Simulation summary

Q: What does r2SCAN give for AlInCaF6 (space group P312, no. 149)?
A: The bulk modulus is 35 GPa.

Q: What does r2SCAN give for CoZrC (space group P-62m, no. 189)?
A: The bulk modulus is 235 GPa.

Q: What does r2SCAN give for InRhSr2Ba (space group P4/mmm, no. 123)?
A: The bulk modulus is 30 GPa.

Task: estimate the r2SCAN result for ZnIr9Ti2 (space group P4/mmm, no. 123).
Answer: bulk modulus 307 GPa

Q: What does r²SCAN+rVV10 give for ZrH2P2O6 (space group P-3, no. 147)?
A: The bulk modulus is 28 GPa.

Q: What does r2SCAN give for Cu4P3Se4 (space group P-1, no. 2)?
A: The bulk modulus is 41 GPa.

Task: estimate the r2SCAN result for RhNb2Si2 (space group C2/m, no. 12).
Answer: bulk modulus 216 GPa

Task: estimate the r2SCAN result for Sc6Se2S3 (space group C2/m, no. 12).
Answer: bulk modulus 86 GPa

Q: What does r2SCAN give for Al3AgNi2 (space group P4/mmm, no. 123)?
A: The bulk modulus is 143 GPa.

When TiOBr (Pmmn) is measured, the bulk modulus is 33.7 GPa (orthorhombic layered oxyhalide, ambient-pressure phase, 300 K, synchrotron x-ray powder diffraction).
Q: What does r²SCAN+U+rVV10 give for TiOBr (space group Pmmn)?
A: The bulk modulus is 42 GPa.

Task: estimate the r²SCAN+U result for Co2NiSrF8 (space group P2/m, no. 10).
Answer: bulk modulus 64 GPa

Task: estimate the r2SCAN result for InPt4Mg3 (space group I4/mmm, no. 139).
Answer: bulk modulus 146 GPa

Q: What does r²SCAN+U+rVV10 give for C12H20CoN2O12 (space group P-1, no. 2)?
A: The bulk modulus is 24 GPa.

Q: What does r2SCAN give for Al10Mn2Sc (space group Cmcm, no. 63)?
A: The bulk modulus is 93 GPa.

Q: What does r2SCAN give for RuCrTa6 (space group I4/mmm, no. 139)?
A: The bulk modulus is 226 GPa.

Q: What does r2SCAN give for half-Heusler LuNiSb (space group F-43m)?
A: The bulk modulus is 106 GPa.